1. TaMo3S8 (Imm2), (010)-plane biaxial strain: -2.25%: r2SCAN+rVV10 near-Fermi-level density of states (DOS, window half-width ≈ 0.4 eV) 0.261 states/eV per atom
2. CdTe, (110)-plane biaxial strain: -0.5%: Stillinger-Weber (force field) volume 34 Å³/atom [experimental value: unstrained CdTe (F-43m): volume 34.01 Å³/atom (diffraction)]
3. Cu2ZnSnS4 (I-42m): PET-OMat-S+D3(BJ) (machine-learned potential) volume 20 Å³/atom [experimental value: Cu2ZnSnS4 (I-4): volume 20.02 Å³/atom (293 K, diffraction)]
4. HfSnO4 (P2/c): r²SCAN calculated energy gap 4.1 eV
5. Nb2W2SSe7 (P3m1), at a pressure of 2 GPa: PBE+D3(BJ) near-Fermi-level density of states (DOS, window half-width ≈ 0.4 eV) 0.388 states/eV per atom
6. CdCl2-type NiCl2: LDA (VWN) net magnetization 0.7 μB per atom
7. GaAlN2 (P3m1), +1% strain applied along the [1-100] axis: GGA-PBEsol unit-cell parameter a 3.167 Å, cell length c 5.087 Å, crystallographic density Dx 4.717 g/cm³, ⟨dNN⟩ 1.911 Å, minimum distance from Al to its nearest neighbors 1.899 Å, largest Al–ligand distance in the first coordination shell 1.913 Å
8. MgCd2NiO4 (P3m1): r²SCAN crystallographic density Dx 5.597 g/cm³, ⟨dNN⟩ 2.027 Å, unit-cell parameter a 3.415 Å, cell length c 10.92 Å, avg. NN distance at the Ni site (4 neighbors) 1.987 Å